## cubic Rb2SiF6 (space group Fm-3m)
hybrid DFT (HSE06) results
atomic volume: 17.4 Å³/atom

## LuBiO2Cl2 (space group P4mm)
r2SCAN+rVV10 results
atomic volume: 17.0 Å³/atom

## InTaO$_3$ (space group Fd$\bar{3}$m)
DFT (r2SCAN) results
atomic volume: 14.8 Å³/atom

## ScBr3 (space group R-3)
DFT (PBE) results
atomic volume: 36.2 Å³/atom

## Y$_3$Zn$_3$N$_5$ (space group R3m)
DFT (r2SCAN) results
atomic volume: 13.2 Å³/atom

## Sr$_2$Rh$_5$B$_4$ (space group Fmmm)
DFT (PBE) results
atomic volume: 14.5 Å³/atom
measured: volume = 14.64 Å³/atom (diffraction)

## Tm4Ag9In3 (space group Pm-3m)
DFT (PBE) results
atomic volume: 20.8 Å³/atom

## AlTeI$_7$ (space group Pc)
r2SCAN+D4 results
atomic volume: 46.5 Å³/atom
measured: volume = 45.50 Å³/atom (diffraction)

## Rb$_2$PbF$_6$ (space group Cmcm)
r2SCAN+rVV10 results
atomic volume: 15.9 Å³/atom

## Fe$_3$S$_4$ (space group Fd$\bar{3}$m)
DFT (PBE) results
atomic volume: 15.2 Å³/atom
measured: volume = 17.20 Å³/atom (diffraction)

## Cs2S2 (space group Immm)
r2SCAN+rVV10 results
atomic volume: 41.5 Å³/atom
measured: volume = 43.97 Å³/atom (diffraction)

## LuAsSe (space group Pnma)
DFT (r2SCAN) results
atomic volume: 21.2 Å³/atom

## MgSnF4 (space group P3m1)
DFT (PBE) results
atomic volume: 22.8 Å³/atom

## ScNi$_2$Al$_3$ (space group P4/mmm)
DFT (r2SCAN) results
atomic volume: 14.3 Å³/atom

## NaBiMgIrO$_6$ (space group P2$_1$)
DFT (r2SCAN) results
atomic volume: 11.8 Å³/atom

## Ce$_2$Yb$_7$O$_{10}$ (space group P2/m)
r2SCAN+U results
atomic volume: 14.8 Å³/atom